DFT results

- GeSiN₂O (space group P2₁), +0.75% biaxial strain in the (100) plane: revPBE+D3(BJ)-ATM effective mass of electrons 0.43 m_e
- Na4SiO4 (space group P-1), -3% uniaxial strain along [010], other dimensions held: PBEsol theoretical energy band gap 3.19 eV
- indium copper oxide (InCu₇O₄) (space group C2/m), -1% uniaxial strain along [001]: MACE-MPA-0+D3(BJ) (machine-learned potential) cell volume per atom 13.7 Å³/atom
- manganese cadmium oxide (Mn₆CdO₈) (space group Fm-3m): PBE+U lattice constant a 9.677 Å
- strontium tin selenide (SrSnSe₂) (space group R-3m): PET-OMat-S (machine-learned potential) (remark: without LO-TO splitting) highest Γ-point phonon frequency 143 cm⁻¹
- potassium sodium oxide (KNaO) (space group F-43m): PBE cell volume per atom 18.9 Å³/atom
- HfTiSi2 (space group P21/m): r2SCAN+SOC density of states at the Fermi energy 0.205 states/eV per atom
- AlInMnNi (space group P4/mmm), +3% biaxial strain in the (001) plane, other dimensions held: WC magnetic moment per atom 0.74 Bohr magnetons per atom
- ordered Mg₀.₅Zn₀.₅Se (space group P3m1), +1.6% biaxial strain in the (0001) plane, other dimensions held: PBE theoretical energy band gap 1.44 eV
- InScO3 (space group P63/mmc), +1% biaxial strain in the (0001) plane, other dimensions held: PBEsol average nearest-neighbor distance 2.092 Å, minimum first-shell distance around In 2.241 Å, distance from indium to the furthest atom in its first coordination sphere 2.241 Å
- intermetallic RuNiPt₂ (space group P4/mmm), on the lattice of RuNiCu2: PBEsol magnetic moment per atom 0.00 Bohr magnetons per atom
- Nb3Au (space group Pm-3n): AM05 (remark: doubtful: it includes the strain energy of another functional's geometry) ΔHf -0.12 eV per atom
- strontium zirconium niobium oxide (Sr₂ZrNbO₆) (space group P4/mmm): MACE-MPA-0 (machine-learned potential) lowest optical phonon frequency at Γ (imaginary shown as negative) -80.51 cm⁻¹
- In₃AlSb₃As (space group Pm), +3.6% uniaxial strain along [010]: PBE lattice constant a 7.411 Å, b-axis lattice constant 4.670 Å, lattice parameter c 7.724 Å, ρ 5.042 g/cm^3, average nearest-neighbor distance 2.734 Å, minimum first-shell distance around As 2.662 Å
- ZrSi5C4Ge2 (space group R3): MACE-MPA-0 (machine-learned potential) B0 117 GPa
- FeGe₂V₂O₈ (space group P2₁/c): r2SCAN magnetic moment per atom 0.00 Bohr magnetons per atom
- ordered ZnS₀.₂₅Se₀.₇₅ (space group R3m): PBEsol ΔHf -0.70 eV per atom
- wurtzite InN (space group P63mc): PBEsol lattice constant a 3.531 Å, lattice parameter c 5.703 Å, ρ 6.947 g/cm^3, average nearest-neighbor distance 2.152 Å; vs observed: a = 3.533, c = 5.693 Å (hexagonal), density 6810 kg/m³, or 6.81 g/cm³ (wurtzite, 300 K)
- Ga₄TeSe₂S (space group P3m1), P3m1 order with 0% unlike pairs: PBE+D3(BJ) ρ 4.937 g/cm^3, average nearest-neighbor distance 2.473 Å, lattice constant a 3.819 Å, lattice parameter c 31.76 Å
- orthorhombic SmCrO₃: PBE+U cell volume per atom 11.8 Å³/atom; vs observed: SmCrO3 (Pm-3m): volume 11.50 Å³/atom (diffraction)
- CsCl-type ScPt: PET-MAD-S 1.6 (machine-learned potential) cell volume per atom 17.7 Å³/atom; vs observed: volume 17.45 Å³/atom (diffraction)
- scandium indium gallium oxide (ScIn₂GaO₆) (space group R3), +2.4% biaxial strain in the (0001) plane, other dimensions held: PBE theoretical minimum direct band gap 2.082 eV
- SrAg4PSb (space group R3m), -1% biaxial strain in the (0001) plane: PBE DOS within ~0.2 eV of EF 0.164 states/eV per atom
- GeSi3O8 (space group P-4), +3% uniaxial strain along [100], other dimensions held: PW91 theoretical minimum direct band gap 5.480 eV
- zinc lead oxide (ZnPbO₂) (space group P4mm), -2% uniaxial strain along [100]: HSE06@PBE theoretical minimum direct band gap 3.049 eV
- potassium palladium chloride (K₂PdCl₄) (space group P4/mmm): r2SCAN effective mass of electrons 1.08 m_e
- TaNbBi2 (space group C2): PBE ΔHf 0.44 eV per atom
- intermetallic LiCu₂Zn (space group P4/mmm): PBE lowest optical phonon frequency at Γ (imaginary shown as negative) 144.8 cm⁻¹
- SnO, sheet: WC E_vac − E_CBM 2.49 eV
- Sc₂SSeTe, freestanding sheet: LDA theoretical energy band gap 0.89 eV
- Co8Si3Ge (space group Pm), -1% uniaxial strain along [010]: PBEsol magnetic moment per atom 0.14 Bohr magnetons per atom
- lead selenide (PbSe) (space group F-43m): r2SCAN (remark: without LO-TO splitting) highest Γ-point phonon frequency 121 cm⁻¹; vs observed: PbSe (Fm-3m): zone-centre TO phonon 44 cm⁻¹ (300 K)